DFT results

Ba2CuTeO6 (C2/m) by HSE06 hybrid DFT (remark: in its own antiferromagnetic order) -> net magnetic moment μ 0.00 μB/atom
orthorhombic NdFeO3 by RPBE -> ΔHf -2.19 eV per atom [measured: formation enthalpy -1360 kJ/mol (compiled experimental thermochemistry)]
NiSO4·H2O (C2/c) by optB88-vdW (remark: in its own antiferromagnetic order) -> net magnetic moment μ 0.00 μB/atom
AlOCl (Pmmn) by DFT-LDA -> cell parameter a 3.112 Å, lattice constant b 3.597 Å, unit-cell parameter c 7.640 Å [measured: a = 3.61, b = 3.62, c = 7.67 Å (diffraction, on the paper's own axes)]
Tl2SeO4 (Pnma) by vdW-DF2 -> cell parameter a 8.176 Å, lattice constant b 6.410 Å, unit-cell parameter c 11.090 Å [measured: a = 7.927, b = 6.086, c = 10.934 Å (291 K, diffraction, on the paper's own axes)]
alpha-BiB3O6 by vdW-DF3-opt2 -> theoretical band gap 3.71 eV [measured: band gap 4.55 eV (single crystal)]
corundum-type Cr2O3 by revPBE+D3 -> high-frequency dielectric constant ε∞ 9.67 [measured: electronic permittivity 6.5 (square of refractive index)]
Cs2Cd3Te4 (Ibam), geometry optimized at the r²SCAN+rVV10 level by HISS -> theoretical band gap 2.79 eV [measured: band gap 2.45 eV (single crystal, direct, undoped)]
double perovskite La2MgTiO6 by r²SCAN0 -> static k value 28.5 [measured: static permittivity 29 (ceramic, microwave frequency)]
α-AlO(OH) by B3LYP -> theoretical band gap 7.74 eV
vacancy-ordered double perovskite Cs2SnBr6, geometry optimized at the r²SCAN+rVV10 level by HSE06 with spin-orbit coupling -> theoretical minimum direct energy gap 2.25 eV
Cs2ZnGe3Se8 (P2_12_12_1), geometry optimized at the r²SCAN+rVV10 level by mTASK -> theoretical band gap 2.52 eV [measured: band gap 2.31 eV (orthorhombic)]